First-principles data

* S (Pnnm): rev-vdW-DF2 volume 25 Å^3/atom [observed: volume = 26.05 Å³/atom (diffraction)]
* PZT 50/50 (Pb₂ZrTiO₆) (Pmm2), external pressure of 5 GPa: PET-OMat-S (machine-learned potential) volume 14 Å^3/atom
* ReTaAs₃ (Cm), (100) biaxial strain, ε = +2%: PBEsol volume 18 Å^3/atom
* rhombohedral antimony(III) selenide: PBE+D3(BJ) volume 26 Å^3/atom [observed: Sb2Se3 (Pnma): volume = 27.09 Å³/atom (diffraction)]
* MoRe (P3m1), external pressure of 16 GPa: PBE volume 15 Å^3/atom
* Sn4SSe3 (Pm), +1% uniaxial strain along [001]: rev-vdW-DF2 volume 27 Å^3/atom
* NaLiSe₂ (P-6m2): PBEsol volume 22 Å^3/atom
* Al3RhN (Pm-3m): PET-OMat-S (machine-learned potential) volume 12 Å^3/atom
* Sn4Ge9Si3 (P3m1), +3% uniaxial strain along [0001]: r²SCAN volume 26 Å^3/atom
* Cd₂SSe (P3m1), (11-20) biaxial strain, ε = +0.75%: PBEsol volume 26 Å^3/atom
* cadmium germanium phosphide chalcopyrite: PBE volume 23 Å^3/atom [observed: volume = 22.15 Å³/atom (diffraction)]
* In₃GaSe₄ (P3m1), -0.5% [0001] uniaxial strain: PET-OMAD-S+D3(BJ) (machine-learned potential) volume 26 Å^3/atom